When ZrPtBe (P6_3/mmc) (no spin) is calculated with r²SCAN, the atomic volume is 16 Å^3/atom.
We ran PBE on VSiB (Cmcm) and found that its bulk modulus is 223 GPa.
We ran r2SCAN+U on Ba6Mo3O11 (Immm) and found that its formation energy per atom is -2.6 eV/atom.
When Na2Ti3Cl8 (R3m) is calculated with PBE, the net magnetic moment μ is 0.0 Bohr magnetons per atom.
When Rb2WO4 (C2/m) is calculated with HSEsol, the theoretical bandgap energy is 6.1 eV.
When Sc2MnGe2 (P4/mbm) is calculated with PBE, the net magnetic moment μ is 0.0 Bohr magnetons per atom.
When Nb2FeC (P63/mmc) is calculated with r²SCAN, the crystal density is 7.55 g/cc, the decomposition energy (negative if stable) is 250 meV/atom, the energy of cohesion is 6.48 eV/atom and the density of states at the Fermi level is 0.55 per eV per atom.
We ran PBE on Nb5VSn2 (P-4m2) (no spin) and found that its formation energy per atom is -0.1 eV/atom.
We ran r²SCAN on K2Ni3Se4 (Fmmm) and found that its atomic volume is 23 Å^3/atom.
We ran PBE on VSO3 (Pnma) and found that its theoretical Eg (direct) is 1.22 eV.
When MnTcO3 (R3c) is calculated with r2SCAN+U+rVV10, the crystal density is 6.08 g/cc and the decomposition energy (negative if stable) is -6 meV/atom.
When AgFe2OF5 (Imm2) (transition: Néel) is calculated with r2SCAN+U fit to orders, Monte Carlo, the T_N from exchange constants fitted to spin-configuration energies is 439 K.
When Mn4SiTe2 (I4/mmm) is calculated with r2SCAN+rVV10, the formation energy per atom is -0.4 eV/atom.
When SrCoO2 (I-42d) is calculated with r2SCAN+U+rVV10, the largest altermagnetic band splitting is 0.08 eV and the energy of the lowest non-altermagnetic order relative to the lowest altermagnetic order is 2.2 meV per magnetic atom.
We ran a study of an altermagnet's splitting in HSE06 (with r2SCAN+rVV10's k-mesh correction) on ScCrN2 (Fmmm) (remark: from a coarse k-mesh) and found that its average altermagnetic splitting ⟨ΔE⟩ from HSE06 is 0.058 eV.
We ran r2SCAN+U on TiVF8 (P4/mmm) and found that its formation energy per atom is -3.3 eV/atom.
We ran PBEsol on Li4Ag2In (Cmmm) and found that its net magnetic moment μ is 0.0 Bohr magnetons per atom.
When BeNi3S4 (F222) is calculated with a learned potential, on a structure that the potential relaxed and DFT didn't, the volume after relaxation with a machine-learning interatomic potential instead of DFT is 18.71 Å^3/atom, the MLIP formation energy (MLIP-relaxed structure, no DFT relaxation) is -0.478 eV/atom and the ML-potential decomposition energy (negative if stable, structure relaxed by the potential and not by DFT) is 202 meV/atom.
We ran r²SCAN on TlGdSe2 (R-3m) and found that its net magnetic moment μ is 0.0 Bohr magnetons per atom.
We ran PBE on CuAuF7 (Imma) and found that its atomic volume is 16 Å^3/atom.
When ScRh2Si2 (I4/mmm) is calculated with r²SCAN, the formation energy per atom is -1.1 eV/atom.
We ran HSE06 on Rb2GeAs2 (Ibam) and found that its theoretical Eg (direct) is 1.91 eV.
When carbon (Fmmm) is calculated with r2SCAN+D3, the formation energy per atom is 0.0 eV/atom. As measured, C (diamond, Fd-3m) has a formation enthalpy of 1.895 kJ/mol (298 K, relative to graphite).
When BaHgS2 (Pmc2_1) is calculated with HSE06, the theoretical bandgap energy is 2.0 eV.
We ran HSE06 on ordered Cs0.5Li0.5F (C2/c) and found that its theoretical Eg (direct) is 8.59 eV.
When Be2AsI (Pmmn) is calculated with HSE06, the theoretical bandgap energy is 1.7 eV.
We ran r2SCAN+U on Na2CaFe2O5 (C2) and found that its largest local moment is 4.03 μB, its spontaneous magnetization is 0.00 T and its magnetic energy difference ΔE = E_other − EFM (lowest-energy other order) is -30.1 meV per magnetic atom.
When Ca5Mn2O8 (Immm) is calculated with r2SCAN+U, the net magnetic moment μ is 0.0 Bohr magnetons per atom.
When alpha-Ga4GeO8 (C2/m) is calculated with HSE06, the theoretical bandgap energy is 4.2 eV.
When bismuth telluride iodide (P3m1) is calculated with HSE06+D3, the formation energy per atom is -0.4 eV/atom. In experiments on BiTeI (P3m1), the formation enthalpy is -82.58 kJ/mol, or -0.2853 eV/atom (298 K, EMF data of Aliev and Babanly 2008).
When Mo3B2 (P4/mbm) is calculated with r²SCAN, the net magnetic moment μ is 0.0 Bohr magnetons per atom.
We ran r²SCAN on Mg2ZnP2 (P-3m1) and found that its atomic volume is 18 Å^3/atom.